Formula, Symmetry, Case, Theory, Result, measured
LiF, -, -, LDA, calculated smallest direct gap 9.645 eV, "band gap = 13.7 eV (rock salt, mostly low-temperature values)"
tetragonal PbTiO3, "P4mm, No. 99", at 10 gigapascals, PET-OMAD-S (machine-learned potential), shear modulus (Hill average) 78.89 GPa; Young's modulus (Hill average) 207.1 GPa; elastic constant C11 346.9 GPa; elastic constant C12 143.4 GPa; elastic constant C13 129.3 GPa; elastic constant C33 214.6 GPa, "PbTiO3 (P4mm) at ambient pressure: Young's modulus = 81 GPa (298 K), C12 = 101 GPa (single crystal, Brillouin scattering), C13 = 99 GPa (single crystal, Brillouin scattering), C33 = 70 GPa (single crystal, Brillouin scattering); PbTiO3 (tetragonal, P4mm) at ambient pressure: C11 = 237 GPa"
smithsonite (ZnCO3), R-3c, at 2.5 GPa, GGA-PBEsol, elastic constant C33 167.2 GPa; elastic constant C44 47.32 GPa; Poisson's ratio (Hill average) 0.321; longitudinal speed of sound in a polycrystal 6.986 km/s; transverse speed of sound in a polycrystal 3.590 km/s; elastic Debye temperature 572.2 K, -
hcp Re, -, (10-10) in-plane biaxial strain of +3%, EAM (force field), lowest optical phonon at the zone centre (negative if imaginary) 116.8 cm⁻¹, -
tetragonal OsO2, "P42/mnm, No. 136", at 10 gigapascals, WC, density of states within about 0.2 eV of the Fermi level 0.433 states/eV per atom, -
half-Heusler HfPdSn, F-43m, -, GGA-PBEsol, lattice constant a 6.276 Å; density 10.84 g/cm³; mean distance to the nearest neighbour 2.718 Å, a = 6.299 Å (diffraction)
tetragonal NbP, "I41md, No. 109", at 6 gigapascals, PET-OMAD-S (machine-learned potential), volume 15.1 Å³ per atom, -
cuprite (Cu2O), -, (001) in-plane biaxial strain of -0.5%, MS2, electron effective mass 0.98 electron masses, "unstrained Cu2O (cuprite, Pn-3m): electron mass = 0.99 m_e"